Computed values

According to AM05, alpha-gallia in R-3c has a me* of 0.23 m_0. As measured, Ga2O3 (alpha (corundum, rhombohedral), R-3c) has an electron mass of 0.316 m_e (film, along c, infrared ellipsometry).
According to PBE, Cl1 P1 Zn2 in P-4m2 has a crystallographic density Dx of 3.173 g/cm³, an avg. NN distance rNN of 2.462 Å, a unit-cell parameter a of 3.908 Å, a unit-cell parameter c of 6.756 Å and a ⟨d⟩ from the Zn site to its 4 NNs of 2.605 Å.
According to PBEsol, Ag1 Au1 Sb4 Y2 in P-4m2 has a crystallographic density Dx of 8.624 g/cm³, an avg. NN distance rNN of 2.967 Å, a unit-cell parameter a of 4.302 Å, a unit-cell parameter c of 10.09 Å and a ⟨d⟩ from the Y site to its 12 NNs of 3.253 Å.
At the PBEsol level, InAlPSb in Pmm2 (on the lattice of InGaPSb) shows a compression modulus of 61 GPa.
At the SCAN level, CsCl-type MnHg in Pm-3m shows a N(E) within ~0.4 eV of EF of 0.453 states/eV per atom and a largest local spin magnetic moment μ_spin of 4.183 μB. In the lab, it shows an ordered moment of 3.7 μB (powder, for Mn, neutron diffraction).
At the PET-OMAD-S (machine-learned potential) level, Hf2ZrNb2N5 in R3m (+3.6% uniaxial strain along [11-20]) shows an atomic volume of 11.2 Å3/atom.
At the PET-OMAD-S (machine-learned potential) level, TiWO5 in Amm2 (+2.4% biaxial strain in the (001) plane, other dimensions held) shows an E_strained − E_unstrained of 25.07 meV atom⁻¹ and a mean in-plane stress σ∥ (positive = tensile) of 12.15 GPa.
At the PBE level, an ultrathin sheet of platinum(IV) sulfide (PtS2) (biaxially strained in plane by +1.2%) shows an avg. NN distance rNN of 2.409 Å, a thickness d from the bottommost to the topmost atom of 2.409 Å, a minimum distance from Pt to its nearest neighbors of 2.409 Å and a longest center-to-vertex distance in the Pt coordination polyhedron of 2.409 Å.
According to rigid-ion Morse (force field), Ge1 Mg4 O8 Si1 in P3m1 (-1.5% biaxial strain parallel to (0001)) has an atomic volume of 10.8 Å3/atom.
According to PBEsol, Co2 Ni2 Ru1 Si10 in I4mm (at 4 GPa) has a N(E) within ~0.4 eV of EF of 0.278 states/eV per atom.
At the PBEsol level, LiMgP in Pnma shows a harmonic mean of the directional hole effective masses of 0.405 m_0, a G_VRH of 41.58 GPa and a modulus of elasticity (Hill average) of 99.26 GPa.
At the LDA level, ZrTaNb4N6 in P3m1 shows a N(E) within ~0.4 eV of EF of 0.251 states/eV per atom.
According to LDA, ordered W0.5Mo0.5O2 in P-6m2 (-3% biaxial strain parallel to (0001)) has an atomic volume of 10.5 Å3/atom.
According to PET-OMat-S (machine-learned potential), Ge2 Ni2 Pd1 Ru1 Si2 in Pm has a wavenumber of the lowest-lying optical phonon at the Brillouin zone centre (negative if imaginary) of 106.1 cm⁻¹.
At the rigid-ion Morse (force field) level, germanium oxide (GeO2) in P3221 (at 9 GPa) shows an atomic volume of 12.4 Å3/atom. When GeO2 (P3221) at ambient pressure is measured, the volume is 13.53 Å³/atom (diffraction).
At the r2SCAN level, InGaO3 in Cm (-1.2% uniaxial strain along [010]) shows a me* of 0.21 m_0.